1. indium aluminum gallium selenide In3AlGa2Se6, sheet, +4.8% equibiaxial in-plane strain: HSE06@PBE theoretical Eg 1.64 eV
2. B2O3 (R-3c), +2% biaxial strain in the (0001) plane: PBE0@PBE theoretical Eg 7.19 eV [observed: unstrained B2O3 (α, hexagonal, P3121): band gap = 9.0 eV]
3. MnFeNi (Cm), -0.75% uniaxial strain along [010]: DFT-PBE theoretical Eg 0.00 eV
4. MgZnO2 (P3m1): GLLB-SC theoretical Eg 4.05 eV [observed: Mg0.5Zn0.5O (alloy): band gap = 4.5 eV (film)]
5. ordered Ba0.5Sr0.5ZrO3 (#38): DFT-PBE theoretical Eg 3.25 eV
6. barium zirconium hafnium oxide Ba3ZrHf2O9 (#123), biaxial ε∥ = +0.5%, (001) plane: DFT-PBEsol theoretical Eg 3.27 eV
7. magnesium orthosilicate (#164), input structure in space group C2/m: DFT-PBEsol theoretical Eg 4.31 eV [observed: Mg2SiO4 (forsterite, Pnma): band gap = 8.8 eV (298 K, approximate value)]
8. ordered Ge0.5Si0.5O2 (#14): HSE06@PBE theoretical Eg 4.72 eV
9. calcium sulphide (#216): GW (G₀W₀@PBE) theoretical Eg 5.08 eV [observed: CaS (Fm-3m): band gap = 4.41 eV]
10. MnFe2Ni9 intermetallic (#164), biaxial ε∥ = +4.5%, (0001) plane: RPBE theoretical Eg 0.00 eV
11. Sc5AlN6 (C2/m): DFT-PBE theoretical Eg 0.17 eV
12. yttrium aluminum nitride Y5AlN6 (#157): DFT-r2SCAN theoretical Eg 2.02 eV
13. Sc2AlGaO6 (R3), -1.2% biaxial strain in the (0001) plane: DFT-PBEsol theoretical Eg 4.95 eV
14. GeSi2N4 (#74), biaxial ε∥ = -1.6%, (001) plane: HSE06@PBE theoretical Eg 3.23 eV
15. InGaAl2N4 (Pmm2): HSE06@PBE theoretical Eg 2.95 eV
16. MoSSe (#187), +6.75% shear, axes [11-20] and [1-100]: PBE+rVV10L theoretical Eg 0.72 eV [observed: MoSSe (Janus 1H monolayer, P3m1): optical gap = 1.75 eV (monolayer, 77 K, photoluminescence)]
17. Sc2O2Se (I4/mmm): PW91 theoretical Eg 1.18 eV
18. Mn2PtNi5 intermetallic (#123): DFT (LDA) theoretical Eg 0.00 eV
19. berlinite AlPO4 (P3121), +1.2% shear strain between [1-100] and [11-20]: HSE06@PBE theoretical Eg 7.46 eV [observed: unstrained AlPO4 (phase not stated): optical gap = 8.1 eV]
20. Ge2Sc2Te5 (#164), uniaxial strain ∥ [0001]: -0.75%: B3LYP theoretical Eg 1.50 eV
21. alpha-quartz SiO2 (P3221), +3.6% biaxial strain in the (0001) plane: DFT (LDA) theoretical Eg 5.39 eV [observed: unstrained SiO2 (quartz, P3121): band gap = 9.0 eV (approximate)]
22. Rb2Cu2Cl3Br3 (Cm): DFT (LDA) (remark: doubtful) theoretical Eg 0.00 eV
23. Cr5FeSe3Te3 (P3m1), -1.5% biaxial strain in the (0001) plane, other dimensions held: DFT-PBEsol theoretical Eg 0.00 eV
24. beta-NaFeO2-type zinc germanium nitride: r2SCAN+SOC theoretical Eg 2.30 eV [observed: band gap = 3.3 eV (approximate value)]